compound, space group, system, method, volume [Å3/atom], measured
NiGeF6, R-3, -, r2SCAN, 11.4, -
KRh2P2, I4/mmm, -, r2SCAN, 20.0, volume = 19.59 Å³/atom (diffraction)
Ag24FeP23S24, Cm, -, r2SCAN, 20.8, -
AlHf27N27, F-43m, spin polarisation off, r2SCAN, 11.7, -